Computed values

According to DFT (r2SCAN), CaMnBi2 in P4/nmm (+4.5% shear strain between [110] and [001]) (remark: not the ground state) has a calculated band gap of 0.00 eV. Experimentally, unstrained CaMnBi2 (P4/nmm) has a band gap of 0 eV (a metal, no gap).
According to DFT (LDA), orthorhombic ordered Zr0.25Ti0.75O2 in C222, No. 21 (uniaxial [001] strain of -1.5%) (remark: doubtful) has a directional harmonic mean hole mass ⟨1/mh*⟩⁻¹ of 2.409 m0.
According to DFT-PBEsol, tetragonal LaSbAl2O6 in I-42m, No. 121 has an average volume per atom of 10.6 Å3/atom.
According to DFT-PBE, CuAu-ordered In0.5Ga0.5Sb has an E_form of -0.13 eV/atom.
According to PBE+U, orthorhombic V3CrO4F4 in Ama2, No. 40 has an average volume per atom of 11.5 Å3/atom.
According to DFT-PBE, orthorhombic YMnAs in Cmcm, No. 63 has a max. atomic spin moment ms of 3.160 μ_B.
According to HSE06@PBE, trigonal KAlSiO4 in P31c, No. 159 (-2% isotropic strain within the (0001) plane) has a calculated band gap of 6.47 eV.
At the DFT (r2SCAN) level, hexagonal FeNbS2Se2 in P-6m2, No. 187 shows a DOS within ~0.2 eV of EF of 0.619 states/eV per atom, a degree of spin polarisation around EF of 3.48 % and a max. atomic spin moment ms of 2.468 μ_B.
According to DFT-PBEsol, hexagonal IrCuAl2 in P6_3mc, No. 186 (uniaxial [1-100] strain of +1.2%) has a DOS within ~0.2 eV of EF of 0.412 states/eV per atom, a strain-induced change in total energy of 1.365 meV/atom and an applied uniaxial stress (σ > 0 for tension) of 2.479 GPa.
At the SevenNet-0 (machine-learned potential) level, rhombohedral In7P5As2 in R3m, No. 160 (+1.5% biaxial strain in (0001), no Poisson relaxation) shows a strain-induced change in total energy of 4.740 meV/atom and an average in-plane normal stress (+ tensile, − compressive) of 1.714 GPa.
According to DFT-PBE, HfWN2 in P-6 (-1.5% biaxial strain in the (0001) plane) has an average volume per atom of 11.4 Å3/atom.
According to rSCAN, rhombohedral Ag in R-3m, No. 166 has a DOS within ~0.2 eV of EF of 0.265 states/eV per atom and an average vF of 13.98 10⁵ m/s.
According to revPBE, tetragonal Y6AlC2Pb in P4/mmm, No. 123 has a N(EF) of 0.307 states/eV per atom.
According to DFT-PBEsol, rutile-type MnF2 has an average volume per atom of 13.2 Å3/atom. In experiments on it, the volume is 13.10 Å³/atom (diffraction).
At the DFT (r2SCAN) level, Ir in Fd-3m shows a DOS within ~0.2 eV of EF of 1.622 states/eV per atom.
At the PET-OMat-S (machine-learned potential) level, trigonal VW2CN2 in P3m1, No. 156 shows an average volume per atom of 10.0 Å3/atom.